EV93 gives Au2MgSiSeTe3 (P1) a calculated E_g of 1.01 eV. r2SCAN gives rhombohedral In2CoNiSn2 (R3m, #160) a volume per atom of 19.4 Å³ per atom. r2SCAN predicts that monoclinic SrMg4O5 (C2/m, #12) (+4.5% biaxial strain in the (001) plane, other dimensions held) has a m_h* (harmonic average over directions) of 0.934 mₑ, an E_strain of 39.22 meV per atom and a direction-averaged in-plane stress σ_ip (positive for tension) of 11.41 GPa. rVV10 gives monoclinic CH3I (P21/c, #14) a ΔE_f of -0.22 eV per atom. PBEsol gives rhombohedral PtNi3Cu3Al (R3m, #160) a volume per atom of 11.7 Å³ per atom. MACE-MPA-0 (machine-learned potential) predicts that CoZrF6 (I4/m) has a volume per atom of 16.3 Å³ per atom. When CoZrF6 (R-3) is measured, the volume is 15.07 Å³/atom (diffraction). B3LYP gives Ruddlesden–Popper Ba3Hf2S7 (I4/mmm, #139) (+3.6% shear strain between [110] and [001]) a calculated lowest direct bandgap of 2.162 eV. PBEsol predicts that tetragonal Mn3Rh (P-4m2, #115) (+5.4% shear strain between [001] and [110]) has a net spin moment of 0.00 μ_B/atom. bond-order (force field) gives trigonal Cd2SeTe (P3m1, #156) (+3% biaxial strain in the (11-20) plane) an E_strain of 11.78 meV per atom and a direction-averaged in-plane stress σ_ip (positive for tension) of 2.051 GPa. r2SCAN predicts that triclinic Cu2InAlS2Se2 (P1, #1) (at 1.5 GPa) has a m_h* (harmonic average over directions) of 0.506 mₑ. r2SCAN gives rhombohedral TaGaO2 (R-3m, #166) a DOS near E_F (about ±0.2 eV) of 0.330 states/eV per atom and an average Fermi velocity of 6.926 10⁵ m/s. PET-OMAD-S (machine-learned potential) predicts that tetragonal SnHg4S2Te3 (I4mm, #107) has a volume per atom of 25.4 Å³ per atom.